[r2SCAN] TiNb3Co7Cu (space group R3m): DOS within ~0.4 eV of E_F = 1.293 states/eV per atom
[TM] Pt2PdFe9 (space group P4/mmm): DOS within ~0.4 eV of E_F = 1.027 states/eV per atom, DOS spin polarization near E_F = -54.67 %, highest spin magnetic moment among all atomic sites = 2.702 Bohr magnetons
[r2SCAN] ordered Sn0.5Ge0.5C2 (space group P3m1): DOS within ~0.4 eV of E_F = 0.215 states/eV per atom
[r2SCAN] TiPt2Ni (space group I4/mmm): DOS within ~0.4 eV of E_F = 0.784 states/eV per atom
[r2SCAN] SiCoGe (space group Pnma): DOS within ~0.4 eV of E_F = 0.565 states/eV per atom
[LDA] Ti5NbAl2C4 (space group P3m1): DOS within ~0.4 eV of E_F = 0.332 states/eV per atom
[r2SCAN] Y2Pt10In3Ga (space group Amm2), using the Y2Pt10Al3Ga cell parameters: DOS within ~0.4 eV of E_F = 0.253 states/eV per atom
[HSE06] Ni5BiIn9 (space group P31m): DOS within ~0.4 eV of E_F = 0.316 states/eV per atom
[r2SCAN] Nb2CoAl4 (space group Cm), antiferromagnetic order between adjacent (001) planes: DOS within ~0.4 eV of E_F = 0.413 states/eV per atom, highest spin magnetic moment among all atomic sites = 1.497 Bohr magnetons, energy relative to the ferromagnetically initialized state = 3.20 meV per Co atom
[WC] AgSbH6 (space group I4/mmm): DOS within ~0.4 eV of E_F = 0.128 states/eV per atom
[r2SCAN] Ba4CuAgSi6 (space group Fmm2): DOS within ~0.4 eV of E_F = 0.294 states/eV per atom, Voigt–Reuss–Hill shear modulus = 41.31 GPa, polycrystalline Young's modulus (Hill) = 99.70 GPa, VRH Poisson's ratio = 0.207, speed of sound (longitudinal, polycrystalline) = 4.859 km/s, isotropic aggregate V_S = 2.954 km/s
[HSE06] VAu4 (space group C2/m), -2.4% biaxial strain in the (001) plane: DOS within ~0.4 eV of E_F = 0.227 states/eV per atom, highest spin magnetic moment among all atomic sites = 2.547 Bohr magnetons, strain energy per atom = 10.12 meV per atom, mean biaxial stress (tension positive) = -4.116 GPa [experimental value: unstrained VAu4 (I4/m): ordered moment 1 μB (for V, pulsed-field magnetization)]
[PBEsol] AuIn2 (space group Pnma): DOS within ~0.4 eV of E_F = 0.380 states/eV per atom
[mBEEF] La3Mn2O7 (space group I4/mmm): DOS within ~0.4 eV of E_F = 0.374 states/eV per atom, DOS spin polarization near E_F = 30.28 %
[rev-vdW-DF2] niobium disulfide (space group P-6m2): DOS within ~0.4 eV of E_F = 0.711 states/eV per atom
[r2SCAN] pyrite iridium oxide, +3% equibiaxial strain in (001), other strain components zero: DOS within ~0.4 eV of E_F = 0.653 states/eV per atom, strain energy per atom = 37.06 meV per atom, mean biaxial stress (tension positive) = 19.19 GPa
[PBEsol] Zr3As4 (space group I-43d), uniaxial strain ∥ [001]: -1.6%: DOS within ~0.4 eV of E_F = 0.269 states/eV per atom, strain energy per atom = 2.996 meV per atom, uniaxial stress σ (positive in tension) = -3.175 GPa
[SOGGA11] ZrIr2SiGe (space group I4mm), uniaxial strain ∥ [001]: -1.5%: DOS within ~0.4 eV of E_F = 0.378 states/eV per atom, strain energy per atom = 3.137 meV per atom, uniaxial stress σ (positive in tension) = -3.928 GPa
[r2SCAN] ordered Ba0.5Sr0.5Si2 (space group P6/mmm): DOS within ~0.4 eV of E_F = 0.486 states/eV per atom
[vdW-DF-C09] MgLaPtIn3 (space group Pmma): DOS within ~0.4 eV of E_F = 0.376 states/eV per atom
[r2SCAN] InYSe2 (space group Cmme), on the lattice of InYS2: DOS within ~0.4 eV of E_F = 0.190 states/eV per atom
[r2SCAN] Sc3Li4Si4 (space group Immm): DOS within ~0.4 eV of E_F = 0.242 states/eV per atom
[LDA] ZrSeTe (space group P21/m): DOS within ~0.4 eV of E_F = 0.229 states/eV per atom
[r2SCAN] ScNbMnFe (space group P-43m): DOS within ~0.4 eV of E_F = 1.036 states/eV per atom, DOS spin polarization near E_F = -39.70 %, highest spin magnetic moment among all atomic sites = 1.955 Bohr magnetons